According to PET-MAD-S 1.6 (machine-learned potential), HfSiC2 (space group P63mc) has a Hill shear modulus of 76.67 GPa, a VRH Young's modulus of 198.5 GPa, a stiffness matrix element C11 of 280.4 GPa, a stiffness matrix element C12 of 93.60 GPa, a stiffness matrix element C13 of 104.0 GPa and a stiffness matrix element C33 of 286.1 GPa.

According to LDA, B1 AlN has an energy relative to wurtzite of 97.13 meV per atom.

According to PET-OMat-S (machine-learned potential), alpha-quartz SiO₂ (space group P3₂21, no. 154) (+3.6% equibiaxial strain in (0001)) has a mean atomic volume of 14 Å³/atom. Experiment gives unstrained SiO2 (P3221) a volume of 12.56 Å³/atom (diffraction).

According to PBE0, AlVO4 (space group I-4m2) (+1% biaxial strain in the (100) plane) has a calculated energy gap of 2.4 eV.

According to PBEsol, a nanosheet of ordered HfSnTe₀.₅S₁.₅Se₂ (in-plane ε_xx = ε_yy = -1%) has an elastic strain energy of 1.935 meV per atom and a mean in-plane stress (σ_xx + σ_yy)/2 (negative in compression) of -0.787 N/m.

According to PBEsol, Cu₂AgCo₂ (space group C2/m, no. 12) (uniaxial [001] strain of +1%) has a longest Co bond length in the first coordination shell of 2.893 Å and a mean lateral strain ε_lat of -0.402 %.

At the WC level, CoGa3 (space group P42/mnm) shows a N(E) within ~0.4 eV of E_F of 0.400 states/eV per atom.

At the PBEsol level, PtMoTi₂Si₄ (space group Pm, no. 6) (P = 16 GPa) shows a mean atomic volume of 13 Å³/atom.

According to WC, PtTiSe₂Te₂ (space group P-3m1, no. 164) (P = 3 GPa) has a calculated energy gap of 0.0 eV.

According to PBE, ordered W₀.₂Mo₀.₈ (space group Fmmm, no. 69) (-1% equibiaxial strain in (001)) has a mean atomic volume of 16 Å³/atom.

According to PBE, CdZn2Te3 (space group P3m1) has an orientationally averaged effective hole mass (harmonic average) of 0.171 m₀, a Hill shear modulus of 18.33 GPa, a VRH Young's modulus of 47.64 GPa, a stiffness matrix element C11 of 66.64 GPa and a stiffness matrix element C12 of 26.47 GPa.

At the PBE level, Ag₂Lu (space group I4/mmm, no. 139) shows a heat of formation of -0.3 eV/atom.

At the PET-OMat-S+D3(BJ) (machine-learned potential) level, Li₈GeO₆ (space group R-3, no. 148) (+1.6% equibiaxial strain in (0001)) shows a mean atomic volume of 8 Å³/atom. In the lab, unstrained Li8GeO6 (P63cm) shows a volume of 9.37 Å³/atom (diffraction).

According to HSE06@PBE, SnMgO₂ (space group P2₁/m, no. 11) has a calculated energy gap of 2.6 eV.

According to PBEsol, ordered SrZr₀.₅Ti₀.₅O₃ (space group Pmm2, no. 25) (remark: doubtful: it includes the strain energy of another functional's geometry) has a heat of formation of -3.4 eV/atom.

According to PBEsol, ZnSiN2 (space group P3m1) (+0.8% uniaxial strain along [1-100]) has a mean lateral strain ε_lat of -0.197 %.

At the PBEsol level, TiCdPAs (space group R3m, no. 160) (+1% equibiaxial strain in (0001)) shows a lowest zone-center optical phonon frequency (negative if imaginary) of 50.01 cm⁻¹.

According to PBEsol, Ge₂Bi₂Te₅ (space group Cm, no. 8) (uniaxial [010] strain of -3%) has a calculated energy gap of 0.4 eV.

At the revPBE level, NiHf₃Si₄ (space group Pm, no. 6) shows a N(E) within ~0.2 eV of E_F of 0.459 states/eV per atom.

At the r2SCAN level, Pt₂Pd₃Ge₂V₃ (space group P3m1, no. 156) shows a total magnetic moment per atom of 0.7 μB/atom.

At the revPBE level, ordered Zr₀.₅Ti₀.₅Si (space group Pmn2₁, no. 31) (-4.5% equibiaxial strain in (001)) shows a N(E) within ~0.2 eV of E_F of 0.333 states/eV per atom.

According to r²SCAN+rVV10, GeSi₆C₇ (space group R3m, no. 160) (P = 6 GPa) has a N(E) within ~0.4 eV of E_F of 0.193 states/eV per atom.

At the MACE-MPA-0 (machine-learned potential) level, ordered Sc₅Ge₁.₅Si₁.₅ (space group P-62m, no. 189) (remark: without LO-TO splitting) shows a highest-frequency Γ mode without LO–TO splitting of 297 cm⁻¹.

According to PBEsol, ordered Hf₀.₅Zr₀.₅N (space group Fdd2, no. 43) has a N(E) within ~0.4 eV of E_F of 0.254 states/eV per atom and a configurational energy (P-6m2 ordering taken as zero) of 0.584 meV per atom.

At the PBEsol+D3 level, Li2AgBi (space group Cmcm) (remark: doubtful) shows a Hill shear modulus of 22.40 GPa, a VRH Young's modulus of 56.34 GPa, a Hill-averaged Poisson ratio of 0.257, a longitudinal sound speed in the polycrystalline material of 3.134 km/s, an aggregate shear-wave velocity V_S of 1.792 km/s and a Debye temperature from elastic constants of 219.6 K.

According to r2SCAN, Au5CoSn6 (space group P-3m1) has a heat of formation of -0.1 eV/atom.

According to PBE, Ni₃CoSi₄ (space group Pm, no. 6) (+3% equibiaxial strain in (010)) has a unit cell dimension a of 5.382 Å, a b-axis length of 3.079 Å, a c lattice constant of 5.899 Å, a crystal density of 5.901 g/cm3, an average nearest-neighbor distance ⟨d_NN⟩ of 2.300 Å and a shortest bond length from Ni to its first coordination sphere of 2.295 Å.

According to SevenNet-0+D3(BJ) (machine-learned potential), CaCO₃ (space group Pnma, no. 62) (+2.4% equibiaxial strain in (001)) has an elastic strain energy of 3.318 meV per atom and an average in-plane stress (σ_xx + σ_yy)/2 (tensile > 0) of 1.778 GPa.

According to LDA, AgH₄SbO₄ (space group P2/m, no. 10) has an orientationally averaged effective hole mass (harmonic average) of 1.591 m₀.

According to MACE-MPA-0+D3(BJ) (machine-learned potential), Cd₃Se₂Te (space group P3m1, no. 156) (+3% equibiaxial strain in (0001)) has an elastic strain energy of 12.09 meV per atom and an average in-plane stress (σ_xx + σ_yy)/2 (tensile > 0) of 2.046 GPa.

According to MACE-MPA-0+D3(BJ) (machine-learned potential), ordered MgS₀.₅Se₀.₅ (space group P-4m2, no. 115) (-1% equibiaxial strain in (001)) has a mean atomic volume of 24 Å³/atom.

According to LDA, CoSi₂ (space group I4/mmm, no. 139) has a N(E) within ~0.2 eV of E_F of 0.353 states/eV per atom and a mean Fermi speed of 5.877 10⁵ m/s.